{"formula": "pentlandite Co9S8", "case": "biaxially strained by +2% in the (001) plane", "xc": "r2SCAN meta-GGA", "volume [Å³ per atom]": 13.8, "measured": "unstrained Co9S8 (Fm-3m): volume = 14.39 Å³/atom (diffraction)"}
{"formula": "ordered ZnGe0.5Si0.5N2", "sg": "Pc", "case": "biaxially strained by -0.5% in the (100) plane", "xc": "PET-OMat-S (machine-learned potential)", "volume [Å³ per atom]": 11.1}
{"formula": "ScMg2", "sg": "I41/amd", "xc": "DFT (PBE)", "volume [Å³ per atom]": 23.0}
{"formula": "Al6Se5S", "sg": "Cm", "xc": "PET-OMat-S+D3(BJ) (machine-learned potential)", "volume [Å³ per atom]": 24.0}
{"formula": "Sn2CSiO8", "sg": "C2", "xc": "MACE-MPA-0+D3(BJ) (machine-learned potential)", "remark": "doubtful: it relaxed to a cell whose proportions differ from the given one's by over 8%", "volume [Å³ per atom]": 12.8}
{"formula": "ordered Ge0.5Si0.5O2", "sg": "P21", "case": "-0.8% [001] uniaxial strain", "xc": "DFT (PBEsol)", "volume [Å³ per atom]": 14.6}
{"formula": "zincblende BeS", "sg": "F-43m", "xc": "PET-OMAD-S+D3(BJ) (machine-learned potential)", "volume [Å³ per atom]": 13.8}
{"formula": "Zn3HgTe4", "sg": "P-43m", "case": "P-43m order", "xc": "DFT (PBEsol)", "volume [Å³ per atom]": 29.5}